1. Al6GaN7 (space group Imm2, no. 44): DFT-PBEsol computed largest spacing between adjacent energy levels near the Fermi level 3.008 eV, computed highest occupied to lowest unoccupied eigenvalue gap 3.008 eV
2. Sn3Pb3SSe5 (space group P3m1, no. 156), Vac(Sn)⁰ center (site 1 of 3), 36-atom cell: DFT-HSE06 computed largest spacing between adjacent energy levels near the Fermi level 0.422 eV
3. MgSnPAs (space group I212121): TASK computed largest spacing between adjacent energy levels near the Fermi level 2.117 eV, computed highest occupied to lowest unoccupied eigenvalue gap 2.117 eV
4. ordered MoS1.5Se0.5 (space group R3m, no. 160), Vac(Mo)⁰ center (site 1 of 4), 36-atom cell: GFN1-xTB (tight binding) (remark: doubtful: it relaxed to a cell whose proportions differ from the given one's by over 8%) computed largest spacing between adjacent energy levels near the Fermi level 0.333 eV, computed highest occupied to lowest unoccupied eigenvalue gap 0.333 eV [measured: MoS1.5Se0.5 (alloy, P63/mmc): optical gap 1.79 eV (1 layer, photoluminescence)]
5. In4TeSe2S (space group Pm): r²SCAN+D3(BJ) computed largest spacing between adjacent energy levels near the Fermi level 0.710 eV, computed highest occupied to lowest unoccupied eigenvalue gap 0.710 eV
6. ordered Sr0.5Ca0.5TiO3 (space group I-42m, no. 121): evGW0@r²SCAN computed largest spacing between adjacent energy levels near the Fermi level 3.744 eV, computed highest occupied to lowest unoccupied eigenvalue gap 3.744 eV
7. Li2NaSb (space group Fm-3m, no. 225): DFT-HSE06 computed largest spacing between adjacent energy levels near the Fermi level 1.227 eV, computed highest occupied to lowest unoccupied eigenvalue gap 1.227 eV
8. Cd7PbS8 (space group Amm2, no. 38): r²SCAN+rVV10 computed largest spacing between adjacent energy levels near the Fermi level 0.903 eV, computed highest occupied to lowest unoccupied eigenvalue gap 0.903 eV
9. HfVF6 (space group Fm-3m), Cr substituting for V, 1 in 4: DD-PBE0 (remark: doubtful) computed largest spacing between adjacent energy levels near the Fermi level 5.819 eV
10. Zn2CdTe3 (space group C2221, no. 20): DFT-HSE06 computed largest spacing between adjacent energy levels near the Fermi level 1.884 eV, computed highest occupied to lowest unoccupied eigenvalue gap 1.884 eV
11. Ca6Ge2O (space group P21/c), neutral N interstitial, 36-atom cell: DFT-PBEsol computed largest spacing between adjacent energy levels near the Fermi level 0.295 eV, computed highest occupied to lowest unoccupied eigenvalue gap 0.000 eV
12. Ga2In2Sc3N7 (space group R3m, no. 160): HISS computed largest spacing between adjacent energy levels near the Fermi level 3.503 eV, computed highest occupied to lowest unoccupied eigenvalue gap 3.503 eV
13. Nb2GeO6 (space group Cc), Ta substituting for Nb (site 2 of 2), 1 in 8: DFT (LDA) computed largest spacing between adjacent energy levels near the Fermi level 1.943 eV, computed highest occupied to lowest unoccupied eigenvalue gap 1.943 eV
14. Ga2Al5N7 (space group C2/m), C substituting for N (next to 4 Al and 2 Ga), 1 in 21: r²SCAN+D3(BJ)-ATM (remark: doubtful: the cell isn't fully relaxed) computed largest spacing between adjacent energy levels near the Fermi level 2.967 eV, computed highest occupied to lowest unoccupied eigenvalue gap 0.156 eV
15. chalcopyrite SnCdAs2 (space group I-42d, no. 122), Pb(Sn) center, 1 in 10: HISS+SOC (remark: doubtful) computed largest spacing between adjacent energy levels near the Fermi level 0.423 eV, computed highest occupied to lowest unoccupied eigenvalue gap 0.423 eV [measured: undoped SnCdAs2 (chalcopyrite, I-42d): band gap 0.26 eV (0 K)]
16. HgCu2SiSe2Te2 (space group C2, no. 5): DFT-HSE06 computed largest spacing between adjacent energy levels near the Fermi level 0.863 eV, computed highest occupied to lowest unoccupied eigenvalue gap 0.863 eV
17. SrPb2Te3 (space group P-3m1), neutral Sr-on-Pb antisite, 24-atom cell: r²SCANh computed largest spacing between adjacent energy levels near the Fermi level 2.126 eV, computed highest occupied to lowest unoccupied eigenvalue gap 2.126 eV
18. InScF4 (space group C2/c, no. 15), Tl(In) center, 1 in 6: DFT-HSE06 computed largest spacing between adjacent energy levels near the Fermi level 3.900 eV, computed highest occupied to lowest unoccupied eigenvalue gap 3.900 eV
19. ZrCuBr6 (space group C2, no. 5): HISS (remark: doubtful) computed largest spacing between adjacent energy levels near the Fermi level 2.378 eV
20. chalcopyrite-type ZnGeP2, Ru(Zn) center, 1 in 8: DFT-PBEsol computed largest spacing between adjacent energy levels near the Fermi level 0.246 eV, computed highest occupied to lowest unoccupied eigenvalue gap 0.000 eV [measured: undoped ZnGeP2 (I-42d): band gap 2.2 eV]
21. AlGa6P5As2 (space group Cm, no. 8), Vac(As)⁰ center (site 1 of 2), 42-atom cell: HSE12 computed largest spacing between adjacent energy levels near the Fermi level 0.928 eV, computed highest occupied to lowest unoccupied eigenvalue gap 0.671 eV, M_tot per cell 1 μ_B, largest local magnetic moment (spin contribution) 0.196 μ_B
22. Tl2CdGeSe4 (space group I-42m): DFT-HSE06 computed largest spacing between adjacent energy levels near the Fermi level 1.273 eV, computed highest occupied to lowest unoccupied eigenvalue gap 1.273 eV [measured: band gap 1.52 eV (polycrystal, 300 K, optical absorption)]
23. TlLiCl4 (space group C2/m, no. 12): HSE06+D3(BJ) computed largest spacing between adjacent energy levels near the Fermi level 3.253 eV, computed highest occupied to lowest unoccupied eigenvalue gap 3.253 eV
24. thortveitite-type Sc2Ge2O7, vanadium substitutional on germanium, 12.5% V: r²SCAN+D3(BJ)-ATM (remark: doubtful) computed largest spacing between adjacent energy levels near the Fermi level 2.674 eV
25. cinnabar-type HgTe: DFT-HSE06 computed largest spacing between adjacent energy levels near the Fermi level 1.459 eV, computed highest occupied to lowest unoccupied eigenvalue gap 1.459 eV [measured: HgTe (F-43m): band gap 0 eV (a semimetal, at an unstated temperature)]
26. Zn2HgSTe2 (space group P3m1, no. 156), Vac(Te)⁰ center (next to 3 Hg and 1 Zn), 24-atom cell: DFT-HSE06 computed largest spacing between adjacent energy levels near the Fermi level 0.671 eV, computed highest occupied to lowest unoccupied eigenvalue gap 0.671 eV
27. AgTl3Te2 (space group P21/c): DFT-HSE06 computed largest spacing between adjacent energy levels near the Fermi level 1.024 eV, computed highest occupied to lowest unoccupied eigenvalue gap 1.024 eV
28. InBi2Se4I (space group C2/m, no. 12), Kr(i)⁰ center, 24-atom cell: HISS computed largest spacing between adjacent energy levels near the Fermi level 1.846 eV, computed highest occupied to lowest unoccupied eigenvalue gap 1.846 eV
29. ordered In0.1Al0.9Sb (space group P1, no. 1), In(Al)⁰ center (site 4 of 9), 40-atom cell: DFT-HSE06 computed largest spacing between adjacent energy levels near the Fermi level 1.680 eV, computed highest occupied to lowest unoccupied eigenvalue gap 1.680 eV
30. Al4Ga3As7 (space group Cm, no. 8), Vac(Al)⁰ center (site 1 of 4), 28-atom cell: DFT-PBEsol computed largest spacing between adjacent energy levels near the Fermi level 0.619 eV, computed highest occupied to lowest unoccupied eigenvalue gap 0.000 eV
31. AgScTe2 (space group P-421m, no. 113): r²SCAN+D3(BJ) computed largest spacing between adjacent energy levels near the Fermi level 0.566 eV, computed highest occupied to lowest unoccupied eigenvalue gap 0.566 eV
32. Mn2NiO4 (space group Imma, no. 74): B3PW91 computed largest spacing between adjacent energy levels near the Fermi level 1.633 eV, computed highest occupied to lowest unoccupied eigenvalue gap 1.633 eV, largest local magnetic moment (spin contribution) 4.396 μ_B